{"compound": "Zn2Ni2O5", "space_group": "Cm", "method": "r²SCAN+U", "atomic volume [A^3/atom]": 9.8}
{"compound": "Ca3Zn3Sc2S9", "space_group": "C2/c", "method": "r²SCAN", "atomic volume [A^3/atom]": 21.3}
{"compound": "W3SiN6", "space_group": "P31m", "method": "r²SCAN", "atomic volume [A^3/atom]": 10.8}
{"compound": "In5Al7O18", "space_group": "P-31m", "method": "HSE", "atomic volume [A^3/atom]": 10.5}
{"compound": "BiMoO3", "space_group": "P-1", "method": "r²SCAN+rVV10", "atomic volume [A^3/atom]": 13.2}
{"compound": "Al2RuO6", "space_group": "P321", "method": "r²SCAN", "atomic volume [A^3/atom]": 9.3}
{"compound": "NiAl3SiN5", "space_group": "P21", "method": "r²SCAN", "atomic volume [A^3/atom]": 10.3}
{"compound": "Ca3Nd3Cu3AlO12", "space_group": "P4/nmm", "method": "r²SCAN", "atomic volume [A^3/atom]": 12.0}
{"compound": "Ga3P4", "space_group": "P-1", "method": "r²SCAN+rVV10", "atomic volume [A^3/atom]": 19.7}
{"compound": "ZnBeSiO4", "space_group": "I212121", "method": "HSE", "atomic volume [A^3/atom]": 9.6}
{"compound": "Ba3In2F12", "space_group": "P4/mbm", "method": "r²SCAN", "atomic volume [A^3/atom]": 15.1}
{"compound": "V5Mn4C2", "space_group": "I4/mmm", "method": "r²SCAN", "atomic volume [A^3/atom]": 11.7}
{"compound": "WAs2", "space_group": "C2/m", "method": "r²SCAN+rVV10", "atomic volume [A^3/atom]": 16.9}
{"compound": "BiTi2O6", "space_group": "P-1", "method": "r²SCAN+rVV10", "atomic volume [A^3/atom]": 12.2}
{"compound": "In2AlTe3", "space_group": "C2/m", "method": "r²SCAN+rVV10", "atomic volume [A^3/atom]": 34.4}
{"compound": "Mo2Mn2C", "space_group": "Fd-3m", "method": "r²SCAN", "atomic volume [A^3/atom]": 12.6}
{"compound": "Al2Se3", "space_group": "P3m1", "method": "r²SCAN+rVV10", "atomic volume [A^3/atom]": 23.0, "measured": "Al2Se3 (Cc): volume 24.63 Å³/atom (diffraction)"}
{"compound": "Ba3Sr2LaTi6H6O12", "space_group": "P-6m2", "method": "r²SCAN", "atomic volume [A^3/atom]": 12.8}
{"compound": "MgCrSi", "space_group": "P4/nmm", "method": "GGA-PBEsol", "atomic volume [A^3/atom]": 15.4}
{"compound": "V3Mn2C2", "space_group": "I4/mmm", "method": "r²SCAN", "atomic volume [A^3/atom]": 10.9}
{"compound": "Zn5O4", "space_group": "P1", "method": "r²SCAN", "atomic volume [A^3/atom]": 12.3}
{"compound": "SnMoN", "space_group": "P-1", "method": "r²SCAN+rVV10", "atomic volume [A^3/atom]": 19.2}
{"compound": "Ti2W13Mn", "space_group": "R-3m", "method": "r²SCAN", "atomic volume [A^3/atom]": 15.6}
{"compound": "Mg2MnVO4", "space_group": "P2/m", "method": "r²SCAN+U", "atomic volume [A^3/atom]": 9.9}
{"compound": "SrN", "space_group": "C2/m", "method": "r²SCAN", "atomic volume [A^3/atom]": 21.2}
{"compound": "Co2B6O9F3(NO3)", "space_group": "P3", "method": "r²SCAN+U+rVV10", "atomic volume [A^3/atom]": 9.9}
{"compound": "Cu2Au4O3", "space_group": "P-3m1", "method": "r²SCAN", "atomic volume [A^3/atom]": 13.4}
{"compound": "Si2S5", "space_group": "P-1", "method": "r²SCAN+rVV10", "atomic volume [A^3/atom]": 24.9}
{"compound": "MnCr2VTe6", "space_group": "R-3", "method": "SCAN", "atomic volume [A^3/atom]": 25.6}
{"compound": "Be4Ga2Ge3SiN10", "space_group": "C2", "method": "r²SCANh", "atomic volume [A^3/atom]": 9.4}
{"compound": "CaAl2O4", "space_group": "R-3m", "method": "r²SCAN", "atomic volume [A^3/atom]": 11.2, "measured": "CaAl2O4 (P21/c): volume 12.76 Å³/atom (diffraction)"}
{"compound": "Pt2CuGa", "space_group": "Pmmn", "method": "r²SCAN", "atomic volume [A^3/atom]": 14.0}